How well do first-principles methods describe BaCo2(PO4)2 (P21/c)?

Volume
- calculated, r²SCAN+U: 14.42 Å³/atom
- measured: 14.32 Å³/atom (293 K, diffraction)